| Crystal | Space group | System | Theory | Remark | Result | lab value |
|---|---|---|---|---|---|---|
| MoW | Cmmm, No. 65 | -0.8% uniaxial deformation along [001] | DFT-PBE | - | D(E) averaged from about 0.2 eV below to about 0.2 eV above E_F 0.544 states/eV per atom; average v_F 7.611 10⁵ m/s; total energy per atom referenced to zero strain 1.033 meV per atom; σ (uniaxial, tension positive) -2.702 GPa | - |
| GeMoSi₃W | Cm, No. 8 | (001) plane strained biaxially by +1% | DFT-PBE | - | calculated VBM–CBM gap 0.00 eV | - |
| Hg₂Se₄Sn | I4̄, No. 82 | - | DFT (LDA) | - | volume per atom 26.6 Å3/atom | volume 27.55 Å³/atom (diffraction) |
| C₂SiZr | P3m1, No. 156 | - | DFT-PBEsol | - | mass per unit volume 4.522 g/cm³; mean distance to the closest neighbouring atom 1.981 Å; unit cell dimension a 3.295 Å; length of lattice vector c 16.79 Å; mean distance between the zirconium site and the 4 closest atoms 2.138 Å | - |
| MnP-type CrP | Pnma | -4.5% biaxial strain in the (100) plane, other dimensions held | AM05 | - | D(E) averaged from about 0.2 eV below to about 0.2 eV above E_F 0.697 states/eV per atom | - |
| LiNb2O5 | Pnma | - | optB88-vdW | doubtful: it includes the strain energy of another functional's geometry | formation energy -2.82 eV per atom | - |
| BaCd₂Sb₂ | P3̄m1, No. 164 | - | CHGNet 0.3.0 (machine-learned potential) | - | Hill-averaged shear modulus G_H 0.65 GPa; Hill-averaged Young's modulus 1.92 GPa; c11 24.54 GPa; c12 23.12 GPa; c13 16.32 GPa; c33 13.31 GPa | - |
| GeHg₂ | I4₁/amd, No. 141 | - | DFT-PBEsol | - | mass per unit volume 11.63 g/cm³; mean distance to the closest neighbouring atom 3.028 Å; unit cell dimension a 5.723 Å; length of lattice vector c 8.264 Å; mean distance between the mercury site and the 6 closest atoms 2.882 Å | - |
| Ba₂O₆TiZr | P4/mmm, No. 123 | +1.2% uniaxial deformation along [100] | DFT-PBE | - | calculated E_g^dir 2.361 eV | - |
| Ta2NbP3 | P3m1 | - | DFT-PBEsol | - | formation energy -0.12 eV per atom | - |
| WRu6 | I4/mmm | - | DFT-PBEsol | - | volume per atom 13.7 Å3/atom | - |
| In₂PSb | P4̄m2, No. 115 | P4̄m2 configuration, 67% heteroatomic pairs | PBE+D3 | doubtful: it includes the strain energy of another functional's geometry | energy difference ΔE with respect to the Pmm2 ordered configuration 3.452 meV per atom | - |
| In5GaP6 | P-4m2 | - | DFT-PBE | - | m_e* 0.05 m_e | - |
| WMoTe4 | - | sheet | DFT-PBEsol | - | ionization potential 4.84 eV | - |
| Fe₂Ni | P3̄m1, No. 164 | (0001) plane strained biaxially by -2% | DFT-PBE | - | out-of-plane strain normal to (0001) 1.066 % | - |
| FeSe₄Ta | - | 2D slab | DFT-r2SCAN | - | work function φ 5.02 eV | - |
| ZrSn2GeSi2N8 | Pm | -4.5% uniaxial strain along [001] | DFT-PBE | - | reciprocal of the direction-averaged inverse hole effective mass 1.711 m_e; total energy per atom referenced to zero strain 7.606 meV per atom; σ (uniaxial, tension positive) -3.243 GPa | - |
| Co₂InZr₂ | P4/mbm, No. 127 | +1.5% uniaxial deformation along [100] | SevenNet-l3i5 (machine-learned potential) | - | total energy per atom referenced to zero strain 0.710 meV per atom; σ (uniaxial, tension positive) 0.872 GPa | - |
| GaTaSe4 | Cmmm | - | PET-OMat-S (machine-learned potential) | - | volume per atom 24.9 Å3/atom | - |
| Ca₃Nb₄Pb₃S₁₆ | C2/m, No. 12 | - | DFT-PBEsol | - | mass per unit volume 4.027 g/cm³; mean distance to the closest neighbouring atom 2.379 Å; unit cell dimension a 16.83 Å; unit-cell parameter b 6.860 Å; length of lattice vector c 12.69 Å; lattice parameter β (conventional cell) 113.7 degrees | - |
| CoPt3Si4 | I4mm | - | MACE-MPA-0 (machine-learned potential) | without LO-TO splitting | highest optical phonon frequency at Γ 365 1/cm | - |
| Co₂Fe₂N | P4/mmm, No. 123 | (001) plane strained biaxially by -2.4% | LAK | - | D(E) averaged from about 0.2 eV below to about 0.2 eV above E_F 0.579 states/eV per atom; spin polarization near the Fermi level -77.71 %; maximum site-projected spin moment 2.843 μ_B | - |
| AgMo | Cmmm, No. 65 | - | PET-OMAD-S (machine-learned potential) | - | Hill-averaged shear modulus G_H 59.10 GPa; Hill-averaged Young's modulus 161.0 GPa; Poisson's ratio (Voigt–Reuss–Hill average) 0.362; longitudinal wave velocity of the polycrystalline aggregate 5.037 km/s; transverse elastic wave velocity in the polycrystal 2.344 km/s; Debye temperature (elastic) 313.6 K | - |
| TaNbP2 | P3m1 | - | DFT-PBEsol | - | average v_F 2.031 10⁵ m/s | - |